According to HSE06@PBE, cubic K3Sb (Fm-3m) has a calculated E_gap of 1.8 eV. In experiments on it, the band gap is 1.4 eV (cubic, p-type).

At the HSE06@PBE level, Ta2O5 (Pmmn) shows a calculated E_gap of 4.0 eV. In experiments on Ta2O5 (Amm2), the band gap is 4.0 eV (powder, diffuse reflectance).

At the GW (G₀W₀@PBE) level, ordered Sn0.75Ge0.25O2 (Cmmm) shows a calculated E_gap of 1.8 eV.

According to r²SCAN, cubic barium stannate (Pm-3m) has a calculated E_gap of 1.6 eV. In the lab, it shows a band gap of 2.99 eV (cubic perovskite, single crystal, 298 K, indirect, melt-grown, undoped, optical absorption).

At the rev-vdW-DF2 level, Hf3SnO8 (Amm2) (+1.5% uniaxial strain along [001]) shows a calculated E_gap of 2.8 eV.

At the GW (G₀W₀@PBE) level, ordered Si0.5Ge0.5 (R-3m) shows a calculated E_gap of 1.0 eV. In the lab, Si0.5Ge0.5 (alloy, amorphous) shows an optical gap of 1.45 eV (film, hydrogenated a-Si,Ge:H, about 50 at.% Ge, glow discharge, Tauc plot).

According to rSCAN, diplatinum silicide (Pt2Si) (I4/mmm) (+1.5% strain applied along the [001] axis) has a calculated E_gap of 0.0 eV.

According to r²SCAN, IrPtSi2 (P2_1/m) (+1% (010) biaxial strain) has a calculated E_gap of 0.0 eV.

At the r²SCAN+D3(BJ) level, CuAu-ordered Ga2PAs (P-4m2) shows a calculated E_gap of 1.5 eV. When Ga2PAs (alloy, F-43m) is measured, the band gap is 2.0 eV (300 K).

According to PBE+D3(BJ), Nb3VSe4Te4 (P3m1) (+3% (10-10) biaxial strain) has a calculated E_gap of 0.0 eV.

At the PBE+D3(BJ) level, ordered Ga0.2Al0.8P (Imm2) shows a calculated E_gap of 1.6 eV.

At the rev-vdW-DF2 level, WV3SeTe7 (Pm) shows a calculated E_gap of 0.0 eV.

At the GGA-PBEsol level, YScSi2O7 (C2) (uniaxial strain ∥ [100]: +2%, transverse dimensions constant) shows a calculated E_gap of 4.6 eV.

At the GW (G₀W₀@LDA) level, ordered Hf0.5Zr0.5O2 (P-4m2) shows a calculated E_gap of 6.2 eV.

According to GW (G₀W₀@LDA), InGaN2 (P3m1) (at 6 GPa) has a calculated E_gap of 1.2 eV. Experiment gives In0.5Ga0.5N (alloy, wurtzite, P63mc) a band gap of 1.75 eV (film, 295 K, optical absorption).

According to HSE06@PBE, α-lithium oxide (+1.6% (111) biaxial strain) has a calculated E_gap of 6.6 eV. In the lab, unstrained Li2O (Fm-3m) shows an optical gap of 6.6 eV (optical absorption).

At the GW (G₀W₀@PBE) level, wurtzite cadmium selenide shows a calculated E_gap of 1.1 eV. Experimentally, CdSe (P63mc) has a band gap of 1.74 eV (hexagonal).

According to GGA-PBEsol, Ag2PbSnS4 (C2/m) has a calculated E_gap of 0.0 eV.

According to GFN1-xTB (tight binding), B4N3As (Pmm2) (on the lattice of B4N3P) has a calculated E_gap of 2.4 eV.

At the PBE+D3 level, Ca2F3Cl (R3m) (at 2 GPa) shows a calculated E_gap of 6.1 eV.

According to revTPSS, cadmium metasilicate (CdSiO3) (Pmn2_1) (at 2 GPa) has a calculated E_gap of 2.0 eV. Experiment gives CdSiO3 (P21/c) at ambient pressure a band gap of 5.1 eV (powder, 10 K, synchrotron UV-VUV luminescence excitation edge).

According to HSE06@PBE, a freestanding sheet of SbNbC2 (uniaxial strain of -2.4% in the sheet plane, transverse to the shortest primitive vector) has a calculated E_gap of 1.2 eV.

At the PBE0 level, Cs2TiF6 (P-3m1) (+0.75% biaxial strain in the (0001) plane) shows a calculated E_gap of 8.0 eV.

At the GGA-PBEsol level, zirconium carbosulfide MAX phase (+1.2% (11-20) biaxial strain) shows a calculated E_gap of 0.0 eV. In experiments on unstrained Zr2CS (211 MAX phase, hexagonal, P63/mmc), the band gap is 0 eV (metallic, no gap).